Computed values

With r2SCAN meta-GGA, we obtain for Rb₂Sb₂Ni₂O₇ (#164) a net magnetic moment of 0.00 μB/atom.

With GGA-PBEsol, we obtain for cubic perovskite SrHfO₃ a mean electronic relative permittivity of 4.432, a long-wavelength refractive index (mean over directions) of 2.105 and a birefringence (extraordinary less ordinary index) of 0.000.

With PET-MAD-S 1.6 (machine-learned potential), we obtain for InGaAl₂N₄ (#156) (+1% axial strain in the [0001] direction) a volume of 11.9 Å³/atom.

With DFT-LDA, we obtain for CdSe (#187) a density of states within about 0.4 eV of the Fermi level of 0.342 states/eV per atom and an energy relative to the wurtzite structure of 270.1 meV/atom.

Calculations on CaSrTi₂O₆ (#99) ((001) biaxial strain, ε = +1.5%) with GGA-PBE yield an energy relative to the unstrained cell of 4.288 meV/atom and a mean in-plane stress, positive in tension of 3.946 GPa.

Calculations on Al5P2As2Sb (I-4m2) with GGA-PBEsol yield an elastic constant C33 of 106.4 GPa and an elastic constant C44 of 49.15 GPa.

With HSE06 hybrid DFT, we obtain for FeSe (#225) (remark: not the ground state) a calculated band gap of 0.00 eV.

Calculations on Ru2P (Fm-3m) with optB86b-vdW yield a lowest optical phonon at the zone centre (negative if imaginary) of 200.9 cm⁻¹.

With EAM (force field), we obtain for Co3Ag (Imm2) (remark: without LO-TO splitting) a highest zone-center phonon frequency of 286 cm-1.

With GGA-PBE, we obtain for InP (P63/mmc) a longitudinal speed of sound in a polycrystal of 4.283 km/s, a transverse speed of sound in a polycrystal of 2.053 km/s and an elastic Debye temperature of 246.8 K. Measurements on InP (F-43m) find a longitudinal speed of sound of 4.99 km/s and a Debye temperature of 321 K. Measurements on InP (zincblende, F-43m) find a transverse speed of sound of 3.103 km/s (300 K, one of two shear modes).

Calculations on Al3GaO6 (R3) (+2% biaxial strain in the (0001) plane) with GGA-PBEsol yield a strain normal to the (0001) plane of -1.109 %.

With B3PW91, we obtain for KInSe2 (P-4m2) a calculated band gap of 2.03 eV. Measurements on KInSe2 (C2/c) find an optical gap of 2.71 eV (at an unstated temperature, from a Tauc plot of absorption, on a film).

With SevenNet-0 (machine-learned potential), we obtain for Ta₂O₅ (#65) (uniaxially strained by +4.5% along [100], zero transverse strain) an energy relative to the unstrained cell of 27.59 meV/atom and a uniaxial stress, positive in tension of 13.22 GPa.

With GGA-PBEsol, we obtain for PdPtSi₂ (#11) (-0.5% axial strain in the [010] direction) a lattice constant a of 5.552 Å, a lattice constant b of 3.537 Å, a lattice constant c of 5.992 Å, a density of 10.10 g/cm³, a mean distance to the nearest neighbour of 2.426 Å and a shortest distance from Pt to its first shell of neighbours of 2.431 Å.

Calculations on HfSi₅N₈ (#6) with GGA-PBEsol yield a volume of 11.4 Å³/atom.

Calculations on CdSn2O5 (Cmcm) with GGA-PBEsol yield a formation energy of -1.57 eV/atom.

Calculations on MnPS₃ (#12) with rev-vdW-DF2 yield a volume of 18.6 Å³/atom.

Calculations on Pd₈In₃Sb (#187) with MACE-MPA-0 (machine-learned potential) yield an elastic constant C44 of 12.29 GPa, a Poisson's ratio (Hill average) of 0.415, a longitudinal speed of sound in a polycrystal of 3.776 km/s, a transverse speed of sound in a polycrystal of 1.442 km/s and an elastic Debye temperature of 188.1 K.

With r2SCAN meta-GGA, we obtain for Cs₃CuF₅ (#127) a calculated band gap of 2.36 eV.

With PBE+D3(BJ), we obtain for WPBr (#187) a lattice constant a of 3.167 Å, a lattice constant c of 12.28 Å, a density of 9.179 g/cm³ and a mean distance to the nearest neighbour of 2.547 Å.

Calculations on MgGa₂GeN₄ (#25) ((001) biaxial strain, ε = +1%) with GGA-PBEsol yield a lowest optical phonon at the zone centre (negative if imaginary) of 142.2 cm⁻¹.

With vdW-DF2, we obtain for NaIO₂H₂ (#63) (with the lattice vectors of NaIO₂F₂) (remark: doubtful) a hole mass (harmonic mean over directions) of 2.103 m_e.

With HSE06@PBE, we obtain for In2BrI (Cm) (-2% biaxial strain in the (001) plane) a calculated band gap of 0.99 eV.

Calculations on Zn₃Al₂Ge₃N₈ (#35) with PET-OMAD-S (machine-learned potential) (remark: without LO-TO splitting) yield a highest zone-center phonon frequency of 845 cm-1.

With PBE+rVV10L, we obtain for antifluorite Mg₂Ge (#225) a volume of 22.0 Å³/atom.

With GGA-PBEsol, we obtain for half-Heusler TaFeSb (F-43m) (-0.5% biaxial strain in the (001) plane) a static dielectric constant of 35.2.

Calculations on TiSn₂S₃Se₃ (#156) (under biaxial strain of +2.4% in the (0001) plane, other dimensions fixed) with PBE+D3(BJ) yield a mean distance to the nearest neighbour of 2.602 Å, a shortest distance from S to its first shell of neighbours of 2.466 Å and a longest distance from S to its first shell of neighbours of 2.612 Å.

With GGA-PBE, we obtain for ZrNiSn (#189) a density of states within about 0.2 eV of the Fermi level of 0.572 states/eV per atom.

With DFT-LDA, we obtain for CoCdSb2S2 (Pm) (-1% biaxial strain in the (001) plane) a volume of 19.6 Å³/atom.

With rev-vdW-DF2, we obtain for WMoS2Te2 (Cm) (-0.75% biaxial strain in the (100) plane) (remark: doubtful) a mean electron effective mass of 0.54 m_e.

With GFN1-xTB (tight binding), we obtain for SiGe (#44) (uniaxially strained by +1.6% along [100], zero transverse strain) a calculated smallest direct gap of 0.235 eV.

Calculations on La₃YO₆ (#8) with GGA-PBEsol yield a formation energy of -3.54 eV/atom.